DFT (PBEsol) run on Sr5Cd4Al (space group P4/mmm) finished: cell length a = 3.968 Å, lattice constant c = 19.73 Å, ρ_calc = 4.890 g cm⁻³, average nearest-neighbor distance = 3.421 Å
r2SCAN+SOC run on rhombohedral Al2AsGa3Sb4 (space group R3m) (remark: doubtful: it includes the strain energy of another functional's geometry) finished: E_f = -0.27 eV atom⁻¹
DFT (PBE) run on NiCu (space group P-6m2) finished: volume per atom = 11.5 Å^3/atom
DFT-LDA run on anti-CdI2-type Ag2O, +3% biaxial strain in the (0001) plane (remark: without LO-TO splitting) finished: highest phonon wavenumber at q = 0 (without LO–TO splitting) = 337 1/cm; vs experimental value: unstrained Ag2O (Pn-3m): highest zone-centre phonon = 540 cm⁻¹ (powder, 300 K, far-infrared absorption)
DFT-LDA run on Co3Ni4Ge4 (space group P3m1) finished: E_f = -0.27 eV atom⁻¹
SevenNet-0 (machine-learned potential) run on rhombohedral Au4La3 (space group R-3) finished: B_0 = 67 GPa
LDA+U run on cubic CrF4In (space group P-43m), on the lattice of InTiF4 finished: density of states N(E) averaged over approximately E_F ± 0.2 eV = 0.995 states/eV per atom, spin polarization P close to the Fermi level = 100 %, largest atomic spin magnetic moment = 2.935 μ_B
SevenNet-l3i5 (machine-learned potential) run on antifluorite Mg2Sn (space group Fm-3m) finished: volume per atom = 26.4 Å^3/atom; vs experimental value: volume = 25.73 Å³/atom (diffraction)
CHGNet 0.3.0 (machine-learned potential) run on cubic RuSi2 (space group Fm-3m) finished: volume per atom = 15.8 Å^3/atom
rSCAN run on monoclinic Nb4O15Ta2 (space group Cm) (remark: doubtful: it includes the strain energy of another functional's geometry) finished: E_f = -2.84 eV atom⁻¹
rVV10 run on trigonal Ge2S5SbSc (space group P3m1) finished: hole conductivity effective mass (directional harmonic mean) = 1.306 m_0
GFN1-xTB (tight binding) run on trigonal C5Ge2Si5 (space group P3m1) (remark: doubtful: it relaxed to a cell whose proportions differ from the given one's by over 8%; without LO-TO splitting) finished: highest phonon wavenumber at q = 0 (without LO–TO splitting) = 994 1/cm
r2SCAN+SOC run on trigonal CPtSiSn (space group P3m1), at 3 GPa finished: density of states N(E) averaged over approximately E_F ± 0.2 eV = 0.312 states/eV per atom
DFT (r2SCAN) run on NiAs-type AsTi (space group P63/mmc), -0.8% biaxial strain in the (0001) plane finished: density of states N(E) averaged over approximately E_F ± 0.2 eV = 0.761 states/eV per atom, avg. Fermi velocity v_F = 3.178 10⁵ m/s, elastic strain energy = 1.066 meV/atom, average of the two in-plane principal stresses (tension taken as positive) = -1.294 GPa
PBE+U run on orthorhombic O3SrTi (space group Amm2) finished: relative total energy (R3m phase taken as zero) = 0.00 meV/atom
rSCAN run on C15 LaMg2 (space group Fd-3m) finished: volume per atom = 28.2 Å^3/atom; vs experimental value: volume = 28.27 Å³/atom (diffraction)
TPSS run on tetragonal H2KRb (space group P4/mmm) finished: calculated VBM–CBM gap = 3.31 eV
DFT (PBE) run on tetragonal CaO6PbTi2 (space group I4mm) finished: volume per atom = 13.4 Å^3/atom
RPBE run on orthorhombic O9SW2 (space group Cmmm) (remark: doubtful) finished: density of states N(E) averaged over approximately E_F ± 0.4 eV = 0.171 states/eV per atom
MACE-MPA-0 (machine-learned potential) run on monoclinic Ag4O4PbSr (space group C2), -3% biaxial strain in the (010) plane finished: elastic strain energy = 7.883 meV/atom, average of the two in-plane principal stresses (tension taken as positive) = -2.174 GPa
DFT (PBEsol) run on tetragonal AlF4Tl (space group I4/mcm) finished: volume per atom = 13.8 Å^3/atom; vs experimental value: volume = 14.11 Å³/atom (diffraction)
SevenNet-0 (machine-learned potential) run on IrCu (space group P-6m2) finished: volume per atom = 13.6 Å^3/atom
hybrid DFT (HSE06) run on trigonal AlAs4In3 (space group P3m1) finished: calculated VBM–CBM gap = 0.69 eV
rSCAN run on monoclinic Ge4SSeTe2 (space group Pm) finished: hole conductivity effective mass (directional harmonic mean) = 0.203 m_0